Computed values

With DFT-r2SCAN, we obtain for CrZrCN (R3m) (remark: not the ground state) a mean atomic volume of 10.9 Å³ per atom.

Experiment gives RuAl (Pm-3m) a volume of 13.39 Å³/atom (diffraction). With vdW-DF-cx, we obtain for B2 ruthenium aluminide a mean atomic volume of 13.3 Å³ per atom.

With DFT-PBEsol, we obtain for Y$_5$RuAl$_4$ intermetallic (P4/mmm) a mean atomic volume of 21.9 Å³ per atom.

In the lab, SrZnO2 (Pnma) shows a volume of 13.90 Å³/atom (diffraction). With DFT-r2SCAN, we obtain for SrZnO2 (Cmcm) a mean atomic volume of 13.8 Å³ per atom.